Computed values

## K₂CeF₆ (potassium cerium fluoride) (P6̄2m)
DFT (PBEsol) results
cell volume per atom: 15.1 Å^3/atom

## Pt-In compound PtIn₂ (I4/mcm)
r2SCAN meta-GGA results
incompressibility: 107 GPa

## WGe₂ (tungsten germanide) (P6₂22)
DFT-LDA results
cell volume per atom: 14.6 Å^3/atom

## IrLa₄SeS₂ (P2/m)
r2SCAN meta-GGA results
cell volume per atom: 27.0 Å^3/atom

## chalcopyrite CdGeAs₂ (I4̄2d), pressure: 2 GPa
evGW@r2SCAN results
calculated lowest direct bandgap: 0.702 eV
experiment: CdGeAs2 (I-42d) at ambient pressure: band gap 0.57 eV

## PbHgSe₂ (lead mercury selenide) (P3m1)
revTPSS results
cell volume per atom: 29.9 Å^3/atom

## CrTi₃CN (Amm2), two-up, one-down spin sequence
r2SCAN meta-GGA results
remark: doubtful
energy relative to the ferromagnetically initialized state: 8.628 meV per Cr atom

## Pb4GeSe5 (I4)
DFT (PBEsol) results
cell volume per atom: 27.2 Å^3/atom

## Rb2K2CdBi2 (R-3m), +1% biaxial strain in the (10-10) plane
HSE06 hybrid DFT results
calculated lowest direct bandgap: 0.894 eV

## InAlAs2 (P3m1)
DSH results
calculated E_gap: 1.43 eV

## Sc₂NaAsO₆ (R3)
HLE17 results
remark: doubtful
hole effective mass (harmonic mean over directions): 8.553 m0

## Ti3Mo5 (Cmmm)
MACE-MPA-0 (machine-learned potential) results
formation energy per atom: -0.10 eV per atom

## PbGe₂Se₂Te (P3m1)
r2SCAN meta-GGA results
formation energy per atom: -0.25 eV per atom

## YCoZn4 (F-43m)
r2SCAN+rVV10 results
remark: doubtful: the gap is so narrow that the bands may be inverted
electron effective mass m*: 0.76 m0

## In₂Ga₂B₂AsSb₅ (Pmm2), pressure: 3 GPa
r2SCAN meta-GGA results
a: 4.066 angstrom
lattice constant b: 12.25 angstrom
lattice parameter c: 5.942 angstrom
ρ: 6.026 g/cc
mean nearest-neighbour (NN) spacing: 2.392 angstrom
distance from gallium to the closest atom in its first coordination shell: 2.402 angstrom

## Mn-Fe-In compound MnFe₂In₃ (P4/mmm)
HSE06 hybrid DFT results
remark: not the ground state
calculated E_gap: 0.00 eV

## CoPd (Pmma), +3% biaxial strain in the (001) plane, other dimensions held
vdW-DF results
net magnetization: 1.11 Bohr magnetons per atom
experiment: unstrained CoPd (Fm-3m): saturation moment per atom 1.16 μB (extrapolated to 0 K and infinite field, magnetic induction)

## Mg4Au3Al (R-3m)
MS-PBEl results
electronic density of states near the Fermi level (within about 0.2 eV): 0.271 states/eV per atom

## PbZrO₃ (lead zirconium oxide) (Amm2), under +1.5% shear between [100] and [010]
EV93 results
electron effective mass m*: 0.39 m0

## Al₂InN₂Sb (P3m1)
HSE06 hybrid DFT results
remark: doubtful: it includes the strain energy of another functional's geometry
formation energy per atom: -0.18 eV per atom

## Ba-Pt-Au compound Ba₄PtAu (C2/m)
HSE06 hybrid DFT results
calculated E_gap: 0.00 eV

## CsBiS₂ (cesium bismuth sulfide) (R3m), in the CsBiSe₂ lattice
B3PW91 results
calculated lowest direct bandgap: 2.604 eV
experiment: unstrained CsBiS2 (β, CsSbS2 type, P21/c): band gap 1.43 eV

## Pb₂ZrO₄ (lead zirconium oxide) (I4/mmm), pressure: 12 GPa
WC results
calculated lowest direct bandgap: 1.736 eV

## NpN (P63mc)
PET-OMat-S (machine-learned potential) results
formation energy per atom: -0.95 eV per atom
experiment: NpN (Fm-3m): formation enthalpy -305 kJ/mol (298.15 K, assessed value, from vaporisation data near 2000 K, vapour pressure measurements)